crystal, symmetry, case, theory, remark, result, measured
NaScAg2As2, P-62m, "Hf substituting for Sc, 1 in 6", DFT (PBE), -, length of lattice vector a 6.984 Å; c-axis length 8.613 Å; ⟨d⟩ from the doped site to its 15 NNs 3.217 Å; lattice volume change on a per-atom basis 0.030 %, -
LMP (LiMnPO4), I-4, "(1 0 0) surface plane, 4.8 Å thick film", DFT (LDA), -, ionization potential (IP) 4.82 eV, -
AuCuSn2, P3m1, "Ag replacing Cu (Ag_Cu) (site 3 of 3), 1-in-9 replacement", DFT (PBEsol), -, energy of substitution 0.20 eV, -
SnCuO2, P4mm, "2D sheet, 2-layer-thick film", PBE+D3, doubtful, WF 4.99 eV, -
ordered Hg0.8Zn0.2Se, Cm, "neutral Se vacancy (V_Se) (site 3 of 5), 30 atoms/cell", PBE0, -, calculated maximum bandgap in the neighbourhood of the Fermi energy 1.167 eV; calculated occupied-unoccupied gap 1.167 eV, -
CaMgS2, R-3m, "(10-10) surface plane, 4.5 Å thick film", DFT (LDA), -, ionization potential (IP) 5.06 eV, -
tetragonal stannous oxide, -, "2D sheet, 3-layer-thick film", PBE+D3(BJ), -, mean distance to the closest neighbouring atom 2.244 Å; thickness excluding van der Waals radii 11.93 Å; mean interlayer spacing ⟨d⟩ 4.792 Å, -
TiIn, P4/mmm, "(110) surface, 8.4 Å film", DFT (PBEsol), -, WF 4.15 eV, -
zirconium ditelluride (ZrTe2), -, 2D sheet, DFT (PBEsol), -, WF 4.98 eV, -
rock-salt MgS, Fm-3m, "(001) surface, 15.5 Å film", DFT (PBE), -, ionization potential (IP) 5.47 eV, -
alpha-tantalum metal, -, -, DFT (PBEsol), -, average DOS within approximately ±0.4 eV of the Fermi level 1.273 states/eV per atom; directionally averaged bare plasma frequency 9.104 eV; direction-averaged resistivity scaling figure of merit (ρ0λ) 4.129 10⁻¹⁶ Ω m², "plasma energy = 7.2 eV (295 K, Drude fit)"
Fe2PCl, -, "Si replacing P (Si_P) in a sheet, Si doping level: 11.1%", DFT (PBEsol), "doubtful: differences from other cells or methods may come from unequal k-meshes, smearings or other settings", total magnetization of the cell 40.18 Bohr magnetons; maximum site-projected spin moment 2.145 Bohr magnetons, -